crystal & space group & system & functional & remark & static dielectric constant & expt. \\
\hline
cubic BP & - & -1% uniaxial deformation along [111] & PBE+D3(BJ) & - & 9.3 & unstrained BP (F-43m): static permittivity = 11 \\
Al$_3$PAs$_2$ & #44 & - & GGA-PBEsol & - & 11.2 & - \\
CsI & Fm-3m & - & GGA-PBEsol & - & 5.5 & CsI (CsCl structure, Pm-3m): static permittivity = 6.34 (75 K) \\
P-Cu$_2$WS$_4$ & - & -3% equibiaxial strain in (001) & PBE+D3(BJ) & - & 7.1 & - \\
InSbSTe$_2$ & #160 & - & PBE+D3(BJ) & doubtful & 106.6 & - \\
In$_2$SeS & #31 & - & GGA-PBE & - & 16.2 & - \\
SnSi$_4$C$_5$ & #156 & - & GGA-PBE & - & 11.2 & - \\
double perovskite Ba$_2$InNbO$_6$ & - & - & GGA-PBEsol & - & 33.7 & Ba(In0.5Nb0.5)O3 (alloy): static permittivity = 39 (ceramic, microwave frequency) \\
HfZrO4 & Cmmm & +3% biaxial strain in the (001) plane, other dimensions held & GGA-PBEsol & - & 44.3 & Hf0.5Zr0.5O2 (alloy, Pca21): static permittivity = 36 (10 nm film, 1 kHz, zero bias, oxygen-rich (10 s ozone dose), ferroelectric, small-signal capacitance) \\
Ge$_3$Si$_3$N$_8$ & #146 & lattice fixed to that of Hf$_3$Si$_3$N$_8$ & GGA-PBE & doubtful & 15.9 & - \\
hexagonal LaBr$_3$ & - & -1.2% equibiaxial strain in (0001) & GGA-PBEsol & - & 9.6 & - \\
AlBNP & #156 & - & GGA-PBE & doubtful & 10.3 & - \\
MgZn$_3$O$_4$ & #156 & - & GGA-PBEsol & doubtful & 8.9 & - \\
Al$_3$As$_2$Sb & #44 & +2% (001) biaxial strain, out-of-plane dimension fixed & GGA-PBEsol & doubtful & 12.9 & - \\
rock-salt BaS & - & - & GGA-PBEsol & - & 14.4 & static permittivity = 11.3 \\
Ga6P5As & P3m1 & +4.5% shear strain between [0001] and [1-100] & r²SCAN & - & 11.5 & - \\
NaLiClBr & R3m & at 1 GPa & GGA-PBE & - & 10.1 & - \\
zinc-blende AlAs & F-43m & -0.75% biaxial strain in the (001) plane & GGA-PBE & - & 11.5 & unstrained AlAs (F-43m): static permittivity = 10.06 (300 K) \\
α-CsCl & Pm-3m & +1.5% biaxial strain in the (001) plane, other dimensions held & GGA-PBE & - & 11.9 & unstrained CsCl (CsCl structure, Pm-3m): static permittivity = 7.03 (350 K) \\
alpha-AlF3 & R-3c & +0.75% shear strain between [1-100] and [11-20] & GGA-PBEsol & - & 4.8 & unstrained AlF3 (R-3c): static permittivity = 6 \\
2H-ZnSe & - & +1.5% equibiaxial strain in (0001) & GGA-PBEsol & doubtful & 10.3 & unstrained ZnSe (F-43m): static permittivity = 9.12 (300 K) \\
Be$_4$Se$_3$S & #215 & -2% equibiaxial strain in (111) & GGA-PBE & - & 7.6 & - \\
CuAu-type GaInP$_2$ & - & +1.6% equibiaxial strain in (001) & GGA-PBEsol & doubtful & 14.4 & - \\
gamma-MgH2 & Pbcn & -2% biaxial strain in the (001) plane & GGA-PBE & - & 10.9 & - \\